Calculated properties

monoclinic ReW2TaS8 [Cm, #8], +2% uniaxial strain along [001], other dimensions held by DFT-LDA -> near-Fermi-level density of states (DOS, window half-width ≈ 0.4 eV) 0.358 states/eV per atom
monoclinic Cu4Mg2SiGeS6Se2 [Cm, #8], at 10 GPa by WC -> orientationally averaged effective hole mass (harmonic average) 0.516 m_0
Sc2Mo2BC2 [P1] by vdW-DF-cx -> near-Fermi-level density of states (DOS, window half-width ≈ 0.4 eV) 0.487 states/eV per atom
monoclinic AuSr2AsO6 [C2/m, #12] by HSE06 hybrid DFT -> shortest As nearest-neighbour distance 1.770 angstrom, distance from As to its farthest first-shell neighbor 1.898 angstrom
tetragonal magnesium tantalate (MgTa2O6) [P42/mnm, #136], -1.5% biaxial strain in the (001) plane by HSE06 hybrid DFT -> calculated minimum vertical band gap 4.629 eV, orientationally averaged effective hole mass (harmonic average) 1.757 m_0, E_strained − E_unstrained 5.812 meV/atom, average in-plane stress (σ_xx + σ_yy)/2 (tensile > 0) -5.542 GPa [lab value: unstrained MgTa2O6 (P42/mnm): band gap 4.28 eV (absorption edge in optical transmission)]
tetragonal Rb2GeBr2I2 [I4/mmm, #139] by r2SCAN meta-GGA -> atomic volume 39.6 A^3/atom
Y2Ni4AlSi3 [P-4m2] by BEEF-vdW -> near-Fermi-level density of states (DOS, window half-width ≈ 0.2 eV) 0.554 states/eV per atom
tetragonal CoFe2Ge [P4/mmm, #123] by r2SCAN meta-GGA -> magnetization M 1.83 μ_B/atom [lab value: CoFe2Ge (F-43m): saturation moment per atom 1.35 μB (polycrystal, 5 K, SQUID magnetometry at 5 T)]
orthorhombic chlorogermane (GeH3Cl) [Cmc21, #36] by DFT-LDA -> minimum optical phonon frequency ω_min at the Γ point (imaginary modes negative) 60.08 cm^-1
monoclinic CrNb10 [C2/m, #12] by HSE06 hybrid DFT -> E_form 0.13 eV/atom
orthorhombic Hg5STe4 [Imm2, #44], +1% biaxial strain in the (010) plane by HSE06 hybrid DFT -> calculated energy band gap 0.00 eV
orthorhombic Mo6NbTa5 [Immm, #71] by GGA-PBEsol -> near-Fermi-level density of states (DOS, window half-width ≈ 0.4 eV) 0.708 states/eV per atom
monoclinic Ga3In2P4As [Cm, #8], at 6 GPa by evGW@r2SCAN -> calculated minimum vertical band gap 2.268 eV
HfNbSeTe3 [Pm] by rVV10 (remark: without LO-TO splitting) -> highest optical phonon frequency at Γ 219 cm^-1
tetragonal W2Ta3 [I4/mmm, #139] by r2SCAN meta-GGA -> second-order elastic constant C33 341.3 GPa, second-order elastic constant C44 52.90 GPa, ν (Hill average) 0.386, longitudinal wave speed c_L in a polycrystal 4.254 km/s, transverse elastic wave velocity in the polycrystal 1.835 km/s, elastic Debye temperature θ_D 239.9 K [lab value: Ta0.60W0.40 (alloy, A2 (bcc), Im-3m): Debye temperature 291 K (calorimetric, low-temperature limit)]
monoclinic W2SeTe3 [Pm, #6] by HSE06+D3(BJ) -> near-Fermi-level density of states (DOS, window half-width ≈ 0.2 eV) 0.112 states/eV per atom
monoclinic K2TeBr4I2 [C2/m, #12], -3% biaxial strain in the (010) plane by HSE06 hybrid DFT -> calculated minimum vertical band gap 2.711 eV, orientationally averaged effective hole mass (harmonic average) 1.173 m_0, E_strained − E_unstrained 2.945 meV/atom, average in-plane stress (σ_xx + σ_yy)/2 (tensile > 0) -0.480 GPa
orthorhombic Pt2GeSn [Fdd2, #43] by GGA-PBEsol -> atomic volume 18.4 A^3/atom
tetragonal Ti2Sr2P2OF2 [I4/mmm, #139] by TPSS -> calculated energy band gap 0.00 eV
L12 GaPt3 [Pm-3m, #221], +6.75% shear strain between [110] and [001] by DFT-LDA -> calculated energy band gap 0.00 eV
hexagonal Al3Nb4 [P6/mmm, #191] by GGA-PBEsol -> E_form -0.27 eV/atom
monoclinic Ge6SnSi3C6 [Pm, #6] by HSE06 hybrid DFT -> lattice parameter a 5.843 angstrom, lattice parameter b 6.830 angstrom, lattice parameter c 5.920 angstrom, density 5.274 g/cm³, average nearest-neighbor distance ⟨d_NN⟩ 2.004 angstrom, angle between the a and c axes of the conventional cell 108.7 °
monoclinic Al2Co4Si3Ge [Cm, #8] by r2SCAN meta-GGA -> near-Fermi-level density of states (DOS, window half-width ≈ 0.2 eV) 0.293 states/eV per atom
tetragonal ZnNiFe2C [P4/mmm, #123], on the lattice of Fe2NiZnN by GGA-PBEsol -> average nearest-neighbor distance ⟨d_NN⟩ 2.014 angstrom, average nearest-neighbor distance at the 6-coordinate C site 1.865 angstrom